DFT results

vdW-DF2 predicts that NbRu<sub>2</sub>Zn (Fm-3m) has a volume of 15.9 Å³/atom.

PET-OMat-S (machine-learned potential) predicts that Mg<sub>4</sub>Pt<sub>2</sub>Ag (R-3m) (-2.4% (0001) biaxial strain) has a volume of 18.0 Å³/atom.

HSE06 gives TaMoCo (I4mm) (remark: doubtful) a volume of 15.2 Å³/atom.

r2SCAN gives Y6IrTeSe (P-62c) a volume of 26.0 Å³/atom.

LDA gives cubic Laves phase NbCo<sub>2</sub> a volume of 12.0 Å³/atom. In experiments on NbCo2 (Fd-3m), the volume is 12.95 Å³/atom (diffraction).

rigid-ion Morse (force field) predicts that Sr<sub>2</sub>MnO<sub>3</sub> (C2/c) (+2% (001) biaxial strain) (remark: not the ground state) has a volume of 16.4 Å³/atom.

HSE06 predicts that wolframite InTaO4 (P2/c) (+0.5% biaxial strain in the (001) plane) has a volume of 12.2 Å³/atom. In the lab, unstrained InTaO4 (P2/c) shows a volume of 11.98 Å³/atom (diffraction).

PBEsol predicts that ZrZnSnAl (Pmmm) has a volume of 18.3 Å³/atom.

r2SCAN gives In<sub>2</sub>Ga<sub>2</sub>B<sub>4</sub>AsP<sub>7</sub> (P1) (P1 site ordering, fraction of unlike pairs = 26%) a volume of 16.8 Å³/atom.

optB88-vdW gives C<sub>3</sub>S<sub>8</sub> (P-1) (under an applied pressure of 2 GPa) a volume of 18.6 Å³/atom. Measurements on C3S8 (P-1) at ambient pressure find a volume of 20.98 Å³/atom (diffraction).

LDA gives Ni<sub>2</sub>CuIn (P4/mmm) a volume of 12.3 Å³/atom.

LDA predicts that CaYSeS (R3m) has a volume of 21.8 Å³/atom.

optPBE-vdW gives LiCa<sub>2</sub>AgCl<sub>6</sub> (R3) (+1% (0001) biaxial strain) a volume of 25.3 Å³/atom.

r2SCAN gives Ba<sub>2</sub>ScTaO<sub>6</sub> (P4/mmm) (uniaxial strain ε = -1.5% along [001]) a volume of 13.9 Å³/atom.

PET-OMat-S (machine-learned potential) predicts that Cr<sub>3</sub>Se<sub>4</sub> (P-1) (+1.5% (001) biaxial strain) (remark: doubtful) has a volume of 20.4 Å³/atom.

PET-MAD-S 1.6 (machine-learned potential) predicts that Y3Sc3AsS5 (Cm) has a volume of 20.0 Å³/atom.

r2SCAN+rVV10 predicts that Ga7N2P2As3 (Cm) has a volume of 18.1 Å³/atom.

LAK predicts that VPtAl (P6<sub>3</sub>/mmc) has a volume of 15.3 Å³/atom.

CHGNet 0.3.0 (machine-learned potential) predicts that Ba<sub>2</sub>UNiO<sub>6</sub> (Fm-3m) has a volume of 14.9 Å³/atom.

r2SCAN gives omega-Ti a volume of 17.0 Å³/atom. Experiment gives Ti (P63/mmc) a volume of 17.64 Å³/atom (diffraction).

revTPSS predicts that InGaMgO<sub>4</sub> (R3m) has a volume of 11.9 Å³/atom.

MACE-MPA-0 (machine-learned potential) predicts that Pb<sub>5</sub>SnS<sub>6</sub> (C2/m) has a volume of 26.9 Å³/atom.

rev-vdW-DF2 predicts that TiMo<sub>3</sub>Se<sub>6</sub>Te<sub>2</sub> (Imm2) has a volume of 21.9 Å³/atom.

rVV10 gives C16H6Cl2N4 (P21/c) a volume of 11.1 Å³/atom. In the lab, it shows a volume of 11.69 Å³/atom (296 K, diffraction).